Simulation summary

Calculations on Pb4SeS2Te (space group Pmmm) with DFT-PBEsol yield a mean atomic volume of 28.4 Å^3/atom.
With DFT-PBEsol, we obtain for calcium cadmium oxide (CaCdO2) (space group P4/mmm) a mean atomic volume of 13.2 Å^3/atom.
With DFT-r2SCAN, we obtain for In2Ga2As3Sb (space group P3m1) a mean atomic volume of 27.2 Å^3/atom.
With DFT (LDA), we obtain for intermetallic NbTi2 (space group Fd-3m) (remark: doubtful) a mean atomic volume of 16.3 Å^3/atom.
Calculations on antiperovskite Ca3SnO (space group Pm-3m) with DFT-r2SCAN yield a mean atomic volume of 22.5 Å^3/atom. In the lab, it shows a volume of 22.59 Å³/atom (diffraction).
Calculations on neodymium ruthenium silicide (NdRuSi3) (space group I4mm) with SevenNet-0 (machine-learned potential) yield a mean atomic volume of 17.8 Å^3/atom.
With N12, we obtain for intermetallic CaPt3Ga4 (space group P4/mmm) a mean atomic volume of 18.2 Å^3/atom.
With DFT-r2SCAN, we obtain for intermetallic NbPtAl2 (space group P4/mmm) (-0.75% uniaxial deformation along [001]) a mean atomic volume of 15.5 Å^3/atom.
Calculations on YRhAl5 (space group P4/mmm) with DFT-PBEsol yield a mean atomic volume of 17.7 Å^3/atom.
Calculations on Ag2InGaTeSe3 (space group P1) with DFT-PBEsol yield a mean atomic volume of 27.1 Å^3/atom.
Calculations on tantalum niobium nitride (TaNb5N6) (space group P-62m) with rMS-RPBEl yield a mean atomic volume of 10.6 Å^3/atom.
With vdW-DF2, we obtain for CaPtGa (space group P63/mmc) a mean atomic volume of 23.1 Å^3/atom. In the lab, CaPtGa (Pnma) shows a volume of 20.14 Å³/atom (diffraction).